| crystal | symmetry | system | method | remark | result | experiment |
|---|---|---|---|---|---|---|
| RhNi4 | I4/mmm | +1% biaxial strain in the (001) plane | rVV10 | doubtful: the k-mesh, or the interpolation on it, may be too coarse | magnetocrystalline anisotropy (positive for an easy axis) 0.069 meV/atom; magnetocrystalline anisotropy per volume (positive for an easy axis) 0.928 MJ/m³ | - |
| anti-CdI2-type Ti2O | P-3m1 | - | WC | - | formation energy -1.90 eV per atom | - |
| LiNbTe2 | P63/mmc | - | HSE06 | - | electron effective mass 0.44 electron masses | - |
| MgNi5 | P-62m | - | MACE-MPA-0 (machine-learned potential) | - | formation energy -0.02 eV per atom | - |
| hexagonal YI3 | P63/m | on the lattice of NpI3 | GGA-PBEsol | without LO-TO splitting | highest zone-center phonon 137 cm⁻¹ | - |
| tetragonal PdNiSi | P4/nmm | - | HSE06 | doubtful: it includes the strain energy of another functional's geometry | formation energy -0.77 eV per atom | - |
| monoclinic SrBiO3 | - | - | r²SCAN | - | onset of strong absorption (10 per μm) 1.414 eV; refractive index at 589 nm 1.643; extinction coefficient at 589 nm 0.582; refractive index at 193 nm 2.186; extinction coefficient at 193 nm 1.302 | - |
| monoclinic RuO4 | C2/c | -3% biaxial strain in the (100) plane, other dimensions held | rev-vdW-DF2 | doubtful | hole mass (harmonic mean over directions) 2.355 m_e | - |
| SrMnGa | P4/nmm | - | GGA-PBEsol | - | orbital moment of the most magnetic element 0.018 μB; Poisson's ratio (Hill average) 0.224; longitudinal speed of sound in a polycrystal 3.571 km/s; transverse speed of sound in a polycrystal 2.130 km/s; elastic Debye temperature 245.3 K | - |
| tetragonal Th2NiSnN2As2 | P-4m2 | - | HSE06 | doubtful: it includes the strain energy of another functional's geometry | formation energy -1.10 eV per atom | - |
| rhombohedral Ba4Se3 | R-3m | - | optB86b-vdW | doubtful: it includes the strain energy of another functional's geometry | formation energy -1.78 eV per atom | - |
| tetragonal AgIn3P2Se2 | P-4m2 | - | r²SCAN | - | lattice constant a 4.192 Å; lattice constant c 12.23 Å; density 5.194 g/cm³; mean distance to the nearest neighbour 2.583 Å | - |
| tetragonal Sc3PtAu2 | P4/mmm | - | HSE06 | - | volume 18.9 Å³ per atom | - |
| tetragonal Sn2Cd3SeTe4 | I4mm | - | LDA | - | density of states within about 0.2 eV of the Fermi level 0.206 states/eV per atom | - |
| rhombohedral Pb3Nb2O8 | R-3m | - | HSE06 | - | density 7.323 g/cm³; mean distance to the nearest neighbour 1.983 Å; lattice constant a 6.058 Å; lattice constant c 20.02 Å; mean distance from the Pb site to its first shell of neighbours 2.540 Å | - |
| chalcopyrite MgSiAs2 | - | - | HSE06 | - | volume 23.3 Å³ per atom | - |
| cubic TlHgF3 | Pm-3m | - | HSE06 | doubtful: two programs disagree under PBEsol | density 8.043 g/cm³; mean distance to the nearest neighbour 2.474 Å; lattice constant a 4.569 Å; mean distance from the Hg site to its 6 nearest neighbours 2.284 Å | - |
| cubic Si3Bi4 | P-43m | - | HSE06+D3(BJ) | - | theoretical smallest direct gap 0.508 eV | - |
| monoclinic CF4 | C2/c | at 4 GPa | PET-OMAD-S+D3(BJ) (machine-learned potential) | without LO-TO splitting | highest zone-center phonon 1274 cm⁻¹ | - |
| gamma-Ba4Ta2O9 | P63/m | -2.4% uniaxial strain along [1-100] | HSE06 | - | lattice constant a 5.996 Å; lattice constant c 16.63 Å; density 6.658 g/cm³; mean distance to the nearest neighbour 2.139 Å; shortest distance from Ta to its first shell of neighbours 1.885 Å; longest distance from Ta to its first shell of neighbours 1.890 Å | unstrained Ba4Ta2O9 (P63/m): a = 6.189, c = 16.128 Å (diffraction) |
| HfZrTiSe6 | Cm | +2% uniaxial strain along [100] | rev-vdW-DF2 | - | density of states within about 0.2 eV of the Fermi level 0.179 states/eV per atom; energy relative to the unstrained cell 2.862 meV/atom; uniaxial stress, positive in tension 2.007 GPa | - |
| triclinic SrVSbO6 | P-1 | P-1 order with 67% unlike pairs | PET-OMat-S (machine-learned potential) | - | shear modulus (Hill average) 43.25 GPa; Young's modulus (Hill average) 111.5 GPa; highest zone-centre vibration of the computed cell 853.1 cm⁻¹; energy relative to the Cm order -1.038 meV/atom; Poisson's ratio (Hill average) 0.289; longitudinal speed of sound in a polycrystal 5.678 km/s | - |
| tetragonal Au2CuIn | P4/mmm | on the lattice of Ni2CuIn | r²SCAN | - | theoretical band gap 0.00 eV | - |
| cubic CoAg7 | Fm-3m | on the lattice of CoPd7 | r²SCAN | - | theoretical band gap 0.00 eV | - |